| Crystal | Symmetry | Case | Functional | Calculated direct band gap [eV] | measured |
|---|---|---|---|---|---|
| antifluorite Na2Te | - | at 4 GPa | DFT-PBEsol | 2.410 | - |
| Al2InP2As | I-4m2, no. 119 | +3% biaxial strain in the (001) plane | GW (G0W0 from PBE) | 2.213 | - |
| zinc-blende GaP | F-43m | -1.5% biaxial strain in the (001) plane | PBEsol0 | 3.577 | unstrained GaP (F-43m): smallest direct gap = 2.78 eV (E0 end point of the alloy series) |
| ordered Cd0.5Zn0.5S | P-4m2, no. 115 | - | GW (G0W0 from PBE) | 2.389 | - |
| dolomite CaMgC2O6 | R-3 | - | PBE0@PBE | 8.533 | - |
| ZnSe | - | - | HSE03 | 2.321 | band gap = 2.67 eV (zincblende) |
| wurtzite MgSe | - | - | PBE0 | 4.151 | MgSe (zincblende, F-43m): band gap = 4.0 eV |
| zinc-blende BeSe | F-43m | - | GLLB-SC | 6.088 | smallest direct gap = 5.5 eV (zincblende, direct gap at zone centre) |
| FeP2 | Pnnm, no. 58 | on the lattice of RuP2 | GW (G0W0 from PBEsol) | 0.671 | - |
| NaCl-type BaTe | - | -1% biaxial strain in the (001) plane | DFT-PBEsol | 1.732 | - |
| wurtzite SiC | - | +1.6% biaxial strain in the (11-20) plane | PBE+D4 | 3.961 | unstrained SiC (3C, F-43m): smallest direct gap = 6.0 eV (298 K) |
| MgO | Fm-3m | - | PBE+D3(BJ) | 4.730 | band gap = 7.8 eV (direct) |
| half-Heusler GaLiSi | - | - | rVV10 | 0.831 | - |
| Al2MgO4 spinel | - | -4.5% biaxial strain in the (001) plane | PBE0@PBE | 8.178 | - |
| AlAs | - | +0.8% biaxial strain in the (111) plane | GW (G0W0 from PBE) | 2.759 | unstrained AlAs (F-43m): smallest direct gap = 3.02 eV (at room temperature) |
| cristobalite-type BPO4 | I-4 | +3% biaxial strain in the (100) plane, other dimensions held | HSE06@PBE | 9.156 | - |
| cubic perovskite CdCsF3 | - | - | GW (G0W0 from PBE) | 7.415 | - |
| cubic Li3Sb | - | -1.5% uniaxial strain along [111] | PBEsol+D3(BJ) | 2.835 | Li3Sb (Fm-3m): smallest direct gap = 3.1 eV (film, optical) |
| fluorite CdF2 | - | -3% uniaxial strain along [001] | GW (G0W0 from PBE) | 6.193 | unstrained CdF2 (Fm-3m): smallest direct gap = 8.7 eV |
| half-Heusler TiCoSb | F-43m | at 4 GPa | DFT (LDA) | 1.899 | - |
| ordered Sc0.5In0.5N | R3m, no. 160 | - | r2SCAN0 | 3.328 | - |
| Si2N2O | Cmc21, no. 36 | at 12 GPa | HSE06@PBE | 7.508 | - |
| wurtzite AlN | P63mc | +1% biaxial strain in the (0001) plane | GW (G0W0 from PBE) | 5.716 | unstrained AlN (wurtzite, P63mc): band gap = 6.2 eV (300 K, direct) |
| rock-salt LiCl | - | - | WC | 6.350 | band gap = 9.4 eV (rock salt, mostly low-temperature values) |